Calculated properties

## 1T-SnSe2 [P-3m1]
r2SCAN, corrected for spin-orbit coupling results
formation energy: -0.42 eV/atom
lab value: formation enthalpy -124.7 kJ/mol (298 K)

## orthorhombic InLaO3
DFT (r2SCAN) results
formation energy: -2.80 eV/atom

## double perovskite Ca3O6W
LAK results
formation energy: -3.09 eV/atom
lab value: formation enthalpy -2933 kJ/mol, or -3.0399 eV/atom (298 K)

## cubic Laves phase V2Zr
r2SCAN+D3 results
formation energy: 0.08 eV/atom

## trippkeite As2CuO4
r2SCANh results
formation energy: -1.16 eV/atom

## O4PTm [No. 141]
DFT (PBEsol) results
formation energy: -3.15 eV/atom
lab value: formation enthalpy -1965 kJ/mol, or -3.394 eV/atom (powder, 298.15 K, oxide-melt solution calorimetry)

## L10 FePt [No. 123]
DFT (PBE) results
formation energy: -0.23 eV/atom
lab value: formation enthalpy -45.9 kJ/mol, or -0.238 eV per atom (give or take 0.02)

## orthorhombic Co2Si
r2SCAN+rVV10 results
formation energy: -0.33 eV/atom
lab value: formation enthalpy -115 kJ/mol (298 K)